Calculated properties

formula; symmetry; system; method; remark; result; measured
Ba2SrIn2AsP3; Cm; -; HSE06 hybrid DFT; -; formation enthalpy -0.93 eV/atom; -
OII-HfO2; -; uniaxially strained by -3% along [010], zero transverse strain; DFT (PBEsol); -; static dielectric constant 22.6; HfO2 (phase not stated): static permittivity = 25 (gate dielectric)
quaternary Heusler VFeCoSi; -; keeping the VFeCoGa lattice; DFT-LDA; -; computed band gap Eg 0.00 eV; -
Rb2SnCl2I4; C2/m, #12; -; r2SCAN meta-GGA; -; formation enthalpy -1.36 eV/atom; -
Ga4SiGe3O14; R-3m, #166; keeping the In4SiGe3O14 lattice; HSE06 hybrid DFT; -; computed band gap Eg 1.84 eV; -
Sr2SiO4; P21/m, #11; -; r2SCAN meta-GGA; -; "lowest zone-centre optic mode frequency (negative when imaginary) 16.17 1/cm; one-third of the trace of the high-frequency dielectric tensor 2.934; n∞ (orientational average) 1.713"; Sr2SiO4 (phase not stated): refractive index = 1.732 (at 589 nm, middle principal value)
Ta3Ru; P4/mmm, #123; -; DFT (PBEsol); -; DOS near EF (about ±0.4 eV) 0.552 states/eV per atom; -
Rb2NaZnF6; Fm-3m, #225; -; SevenNet-0 (machine-learned potential); without LO-TO splitting; highest phonon wavenumber at q = 0 (without LO–TO splitting) 374 1/cm; -
TiPtGe; P-6m2; -; DFT (PBEsol); -; atomic volume 15.1 A^3/atom; -
Sn4SSeTe2; R-3m, #166; -; DFT-LDA; without LO-TO splitting; highest phonon wavenumber at q = 0 (without LO–TO splitting) 193 1/cm; -
Sr2BrClI2; Cm, #8; -; BEEF-vdW; doubtful: the cell and its end members may not have kept one structure; mixing enthalpy with respect to C2/m SrBrI and C2/m SrClI 4.287 meV atom⁻¹; -
InGa3P4; Pm, #6; -; GFN1-xTB (tight binding); -; atomic volume 23.2 A^3/atom; -
CdCuOS; P4/nmm, #129; -1.5% (100) biaxial strain; r2SCAN meta-GGA; without LO-TO splitting; highest phonon wavenumber at q = 0 (without LO–TO splitting) 611 1/cm; -
ZrSi2; P6222; -; LDA (VWN); doubtful: it includes the strain energy of another functional's geometry; relative energy E_rel (reference: Cmcm structure) 135.3 meV atom⁻¹; -
BeZn3O4; P-4m2, #115; -; r2SCAN meta-GGA; -; static dielectric constant 9.3; -
LiInF4; Cmmm, #65; -; PET-MAD-S 1.6 (machine-learned potential); -; atomic volume 12.1 A^3/atom; LiInF4 (Pbcn): volume = 11.54 Å³/atom (diffraction)
La3ZnIn2; P4/mmm, #123; +1.5% (001) biaxial strain; DFT (PBEsol); -; "DOS near EF (about ±0.2 eV) 0.888 states/eV per atom; strain energy 1.813 meV atom⁻¹; mean biaxial stress (tension positive) 0.699 GPa"; -
V4GePN2; P-6m2, #187; -; HISS; -; computed band gap Eg 0.00 eV; -
SnGe2; P-3m1, #164; -; GFN1-xTB (tight binding); -; atomic volume 27.0 A^3/atom; -
hcp Al; P63/mmc; +3.6% shear strain between [1-100] and [0001]; r²SCAN-L; -; "DOS near EF (about ±0.2 eV) 0.410 states/eV per atom; average Fermi velocity 14.08 10⁵ m/s; shear stress component 0.878 GPa"; -
ScHfZr3; Cm, #8; +2.4% (001) biaxial strain; DFT (PBEsol); -; "DOS near EF (about ±0.2 eV) 1.498 states/eV per atom; strain energy 10.57 meV atom⁻¹; mean biaxial stress (tension positive) 2.957 GPa"; -
Zn2SeS; P-4m2, #115; (1+1) SL; DFT (PBEsol); doubtful; orientation-averaged phonon thermal conductivity at 300 K 18.51 W m-1 K-1; -
SmAs2O4Br; P4/mmm, #123; -; r2SCAN meta-GGA; -; maximum local spin moment 4.933 Bohr magnetons; -
SrCd2Ge2; I4/mmm, #139; -; r2SCAN meta-GGA; -; out-of-plane (c-axis) ρλ product 13.99 10⁻¹⁶ Ω m²; -